## BaPTe3 in P21/c
revPBE results
remark: doubtful: it includes the strain energy of another functional's geometry
formation energy from the elements: -0.7 eV/atom

## InGaAl2O6 in R3, -1% uniaxial strain along [0001]
PBEsol results
E(ε) − E(0): 0.936 meV atom⁻¹
stress along the uniaxial loading direction (positive for tension): -2.857 GPa

## tetragonal NiAuSi4 in P4/mmm, at a pressure of 6 GPa
r2SCAN results
remark: doubtful
density of electronic states g(E) within roughly 0.2 eV on either side of the Fermi level: 0.335 states/eV per atom

## monoclinic GeSi5N8 in Pm
PBE results
total (electronic + ionic) dielectric constant: 9

## monoclinic ZrSnS4 in C2/m
rev-vdW-DF2 results
atomic volume: 23 Å3/atom

## NaGaTe2 in I-42d
PBEsol results
calculated E_g: 1.4 eV

## cubic Ba2LaFeO6 in Fm-3m
MS2 results
total magnetic moment per atom: 0.3 μB per atom

## trigonal GeSiO4 in P-3m1
HSE06@PBE results
calculated E_g (direct): 5.617 eV

## rock-salt LaP in Fm-3m, +1.2% biaxial strain in the (001) plane
PBE results
wavenumber of the lowest-lying optical phonon at the Brillouin zone centre (negative if imaginary): 133.2 cm-1

## hexagonal close-packed Ir, at a pressure of 15 GPa
GFN1-xTB (tight binding) results
atomic volume: 14 Å3/atom
measured: Ir (Fm-3m) at ambient pressure: volume = 14.15 Å³/atom (diffraction)

## monoclinic Sb2S3 in C2/m
PBE+D3(BJ) results
mass density: 4.735 g/cm³
average nearest-neighbor distance: 2.514 Å
lattice constant a: 14.01 Å
unit-cell parameter b: 3.797 Å
unit-cell edge length c: 9.003 Å
∠(a, c) of the conventional cell: 95.65 °
measured: Sb2S3 (black, Pnma): density = 4.64 g/cm³ (298 K)

## Ti2AlC MAX phase
PBE results
atomic volume: 14 Å3/atom

## monoclinic Ni2Cu3Al in Pm, biaxial ε_∥ = +2.4%, (001) plane
LDA results
total magnetic moment per atom: 0.1 μB per atom

## tetragonal WO3 in P4/nmm, biaxial ε_∥ = -0.8%, (001) plane
r2SCAN results
atomic volume: 14 Å3/atom
measured: unstrained WO3 (P4/nmm): volume = 13.83 Å³/atom (diffraction)

## KLaTi2O6 in Amm2, +1% biaxial strain in the (001) plane
PBEsol results
atomic volume: 12 Å3/atom

## CsCl-type MnHg in Pm-3m
AM05 results
atomic volume: 16 Å3/atom
measured: volume = 18.38 Å³/atom (diffraction)

## tetragonal TaNbTe8 in P422
PET-MAD-S 1.6 (machine-learned potential) results
bulk modulus: 29 GPa

## tetragonal Mn3Co3Sn2 in P-4m2, biaxial ε_∥ = -1.6%, (001) plane
MACE-MPA-0 (machine-learned potential) results
atomic volume: 14 Å3/atom

## tetragonal CaPbF4 in P4/nmm
rev-vdW-DF2 results
hole conductivity effective mass (directional harmonic mean): 2.804 mₑ

## bcc Fe
r2SCAN results
θ_D from the mean sound velocity: 428.0 K
measured: Debye temperature = 470 K (α (bcc), ferromagnetic)

## calcite-type MnCO3, spins antiparallel between neighbouring (10-10) planes
PBEsol+U results
total magnetic moment per atom: 0.0 μB per atom

## tetragonal TaNb2VO10 in P-4
PBEsol results
calculated E_g (direct): 2.101 eV

## willemite-II Si3N4 in I-43d, +1.5% uniaxial deformation along [001]
MACE-MPA-0 (machine-learned potential) results
atomic volume: 10 Å3/atom
measured: unstrained Si3N4 (P63/m): volume = 10.40 Å³/atom (295 K, diffraction)

## monoclinic PdPt3Ge2Si2 in Pm
LAK results
remark: doubtful: it includes the strain energy of another functional's geometry
formation energy from the elements: -0.4 eV/atom